First-principles data

Crystal & Symmetry & Case & Functional & Remark & Result & experiment \\
\hline
NiC2N2Se2 & C2/m, monoclinic & - & r2SCANh & - & calculated band gap 2.1 eV & - \\
MgCa2Pt2 & Immm, orthorhombic & - & AM05 & - & volume 22 Å3/atom & - \\
hcp Rh & P63/mmc & at 4 GPa & HSE06 & - & calculated band gap 0.0 eV & Rh (Fm-3m) at ambient pressure: band gap = 0 eV (a metal, no gap) \\
Sc3InGa2N6 & Pmmm, orthorhombic & - & PET-MAD-S 1.6 (machine-learned potential) & without LO-TO splitting & maximum zone-center phonon frequency (no LO-TO splitting) 684 cm^-1 & - \\
rhombohedral LaFeO3 & - & - & r2SCAN & - & formation enthalpy -2.7 eV/atom & LaFeO3 (Pnma): formation enthalpy = -1374 kJ/mol (298 K) \\
Al2Ga2TiO8 & C2/m, monoclinic & - & LDA & doubtful & directionally averaged hole effective mass (harmonic mean) 3.380 mₑ & - \\
Ta2WZrSe8 & P3m1 & - & LDA & doubtful: it includes the strain energy of another functional's geometry & formation enthalpy -0.8 eV/atom & - \\
ordered GaP0.4As0.6 & I-4m2, tetragonal & - & GFN1-xTB (tight binding) & - & volume 23 Å3/atom & - \\
HfRuAl2 & F-43m, cubic & on the lattice of TiRuAl2 & GW (G₀W₀@r2SCAN) & - & calculated band gap 0.3 eV & - \\
MgZn8 & I4/mmm, tetragonal & - & PBEsol & without LO-TO splitting & maximum zone-center phonon frequency (no LO-TO splitting) 256 cm^-1 & - \\
TiSn & P63/mmc, hexagonal & - & PET-OMat-S (machine-learned potential) & without LO-TO splitting & maximum zone-center phonon frequency (no LO-TO splitting) 261 cm^-1 & - \\
HfMo & Cmme, orthorhombic & on the lattice of TiMo & optPBE-vdW & - & DOS within ~0.2 eV of E_F 1.045 states/eV per atom; mean magnitude of the group velocity on the Fermi surface 4.237 10⁵ m/s & - \\
YCrF6 & R-3, rhombohedral & - & r2SCAN & - & maximum spin magnetic moment on a single atom 2.546 Bohr magnetons & - \\
SrRuSi3 & I4mm, tetragonal & - & r2SCAN & - & ab-plane electron-phonon resistivity at 300 K 28.28 μΩ-cm; phonon-limited resistivity along the c axis at 300 K 40.00 μΩ-cm; electron-phonon coupling strength λ 0.519; electron mean free path at 300 K 5.384 nm & - \\
Al2BAs3 & Imm2 & +1% biaxial strain in the (100) plane, other dimensions held & PBEsol+D3 & - & E(ε) − E(0) 2.698 meV atom⁻¹; average in-plane stress (tensile positive) 2.301 GPa & - \\
CaSiAs2 & I-42d, tetragonal & - & PBEsol & - & lowest zone-center optical phonon frequency (negative if imaginary) 57.96 cm^-1 & - \\
YSAt & P21/m & - & PET-MAD-S 1.6 (machine-learned potential) & - & formation enthalpy -1.9 eV/atom & - \\
SrZn5 & P6/mmm, hexagonal & - & AM05 & - & volume 18 Å3/atom & SrZn5 (Pnma): volume = 19.59 Å³/atom (diffraction) \\
Mg3Pt2Au & P4/mmm, tetragonal & - & PBEsol & - & formation enthalpy -0.7 eV/atom & - \\
In2Ga3BAs6 & Pmm2 & - & PET-MAD-S 1.6 (machine-learned potential) & - & Debye temperature from elastic constants 314.1 K & - \\
La2CuGa & Pmm2, orthorhombic & - & rev-vdW-DF2 & - & calculated band gap 0.0 eV & - \\
Ir4SeS3F4 & R3m, rhombohedral & - & vdW-DF3-opt1 & - & volume 16 Å3/atom & - \\
WNbFe & Imma & - & LDA & - & DOS within ~0.2 eV of E_F 1.233 states/eV per atom; degree of spin polarisation around E_F -9.73 %; maximum spin magnetic moment on a single atom 1.058 Bohr magnetons & - \\
Li2ZrGeN2O2 & Pmm2, orthorhombic & - & sX-LDA & - & calculated band gap 1.6 eV & - \\